DFT results

Ti2V3C4 in C2/m, at 4 GPa by r2SCAN+D3(BJ) -> electronic density of states near the Fermi level (within about 0.2 eV) 0.398 states/eV per atom
Ag₂AuIn in P4/mmm by DFT (LDA) -> electronic density of states near the Fermi level (within about 0.2 eV) 0.281 states/eV per atom, average electron speed at the Fermi level 12.24 10⁵ m/s
V₅Zn in Cmmm, with the lattice vectors of V₅Au by vdW-DF -> electronic density of states near the Fermi level (within about 0.2 eV) 1.168 states/eV per atom
Ta6MoW3 in Amm2 by HISS -> electronic density of states near the Fermi level (within about 0.2 eV) 0.699 states/eV per atom
TiNbV2N4 in P3m1 by DFT-HSE06 -> electronic density of states near the Fermi level (within about 0.2 eV) 0.320 states/eV per atom
Ag₃CuAl₄ in P4/mmm by LDA (VWN) -> electronic density of states near the Fermi level (within about 0.2 eV) 0.362 states/eV per atom
BaCdPt₂Al in I4̄m2, with the lattice vectors of BaCdPt₂In by DFT-HSE06 -> electronic density of states near the Fermi level (within about 0.2 eV) 0.400 states/eV per atom
Mg₂LuZn₄ in I4/mmm by DFT-HSE06 -> electronic density of states near the Fermi level (within about 0.2 eV) 0.292 states/eV per atom
SrNiCuZn in R3m by SCAN+rVV10 -> electronic density of states near the Fermi level (within about 0.2 eV) 0.488 states/eV per atom, average electron speed at the Fermi level 5.095 10⁵ m/s
VMoSi₃Ge in Cm, +4.5% equibiaxial strain in (100) by DFT-HSE06 -> electronic density of states near the Fermi level (within about 0.2 eV) 0.306 states/eV per atom, E(ε) − E(0) 66.96 meV per atom, half-trace of the in-plane stress tensor (compression negative) 16.44 GPa
EuGe2-type BaSi₂, -0.75% equibiaxial strain in (112̄0) by WC -> electronic density of states near the Fermi level (within about 0.2 eV) 0.336 states/eV per atom, average electron speed at the Fermi level 5.534 10⁵ m/s
Cu3Sn in P63/mmc, -1.5% biaxial strain in the (11-20) plane by DFT-r2SCAN -> electronic density of states near the Fermi level (within about 0.2 eV) 0.272 states/eV per atom, half-trace of the in-plane stress tensor (compression negative) -2.452 GPa
BaCaCuIn in R3m by r2SCAN+rVV10 -> electronic density of states near the Fermi level (within about 0.2 eV) 0.690 states/eV per atom, average electron speed at the Fermi level 3.648 10⁵ m/s
Fe2P-type Pt2Ge in P-62m by DFT-r2SCAN -> electronic density of states near the Fermi level (within about 0.2 eV) 0.202 states/eV per atom
W, uniaxial strain ε = +0.5% along [111] by r2SCAN+rVV10 -> electronic density of states near the Fermi level (within about 0.2 eV) 0.399 states/eV per atom, average electron speed at the Fermi level 8.732 10⁵ m/s, unscreened plasma energy averaged over polarisation directions 7.670 eV, Drude ħω_p (ab-plane component) 7.676 eV, Drude plasma frequency for light polarized along c 7.658 eV, ρ_0λ averaged over transport directions 8.672 10⁻¹⁶ Ω m² [expt.: W (Im-3m): product of resistivity and mean free path 10.1 10⁻¹⁶ Ω m² (film, by Fuchs' model, Fuchs-Sondheimer fit of resistivity against thickness); unstrained W (Im-3m): plasma energy 6.41 eV (Drude fit by eye to infrared optical constants), plasma energy 7 eV (infrared surface-wave interferometry), plasma energy 6.2 eV (295 K, Drude fit)]
Pd7Li in Fm-3m, on the lattice of Pd7Ni by DFT-r2SCAN -> electronic density of states near the Fermi level (within about 0.2 eV) 1.419 states/eV per atom
CaRu₂GeAs in I4mm, +1% biaxial strain in (100), no Poisson relaxation by r2SCAN+SOC -> electronic density of states near the Fermi level (within about 0.2 eV) 0.516 states/eV per atom, E(ε) − E(0) 2.780 meV per atom, half-trace of the in-plane stress tensor (compression negative) 2.409 GPa
BaSbAs in Amm2 by DFT-PBEsol (remark: doubtful) -> electronic density of states near the Fermi level (within about 0.2 eV) 0.296 states/eV per atom
Sn₂Ge₅C in R3m by DFT-HSE06 -> electronic density of states near the Fermi level (within about 0.2 eV) 0.197 states/eV per atom
Na3HgF6 in R3, at 4 GPa by vdW-DF-cx (remark: doubtful: the average over energy may be far from the value at the Fermi level itself, and can even change the other way) -> electronic density of states near the Fermi level (within about 0.2 eV) 1.000 states/eV per atom
WRuN in P2/m by DFT-PBEsol -> electronic density of states near the Fermi level (within about 0.2 eV) 0.513 states/eV per atom, G_VRH 148.5 GPa, E_Hill 390.1 GPa, unscreened plasma energy averaged over polarisation directions 4.379 eV, ρ_0λ averaged over transport directions 11.37 10⁻¹⁶ Ω m², Poisson's ratio from the Hill-averaged bulk and shear moduli 0.313
TiMo₂Sn in Ama2 by DFT (LDA) -> electronic density of states near the Fermi level (within about 0.2 eV) 0.603 states/eV per atom
Cu3Au-type Mn₃Ge, +1% equibiaxial strain in (001) by optB86b-vdW -> electronic density of states near the Fermi level (within about 0.2 eV) 1.178 states/eV per atom, average electron speed at the Fermi level 1.837 10⁵ m/s, spin polarization near the Fermi level 55.67 %, largest atomic spin magnetic moment 1.695 μ_B, E(ε) − E(0) 0.496 meV per atom, half-trace of the in-plane stress tensor (compression negative) 0.704 GPa [expt.: unstrained Mn3Ge (Pm-3m): ordered moment 0.87 μB (powder, for Mn, saturation magnetisation per Mn)]
LaIrAu in P6̄m2 by DFT-PBEsol -> electronic density of states near the Fermi level (within about 0.2 eV) 1.039 states/eV per atom, average electron speed at the Fermi level 2.501 10⁵ m/s, unscreened plasma energy averaged over polarisation directions 3.328 eV, Drude ħω_p (ab-plane component) 3.514 eV, Drude plasma frequency for light polarized along c 2.923 eV, ρ_0λ averaged over transport directions 14.25 10⁻¹⁶ Ω m²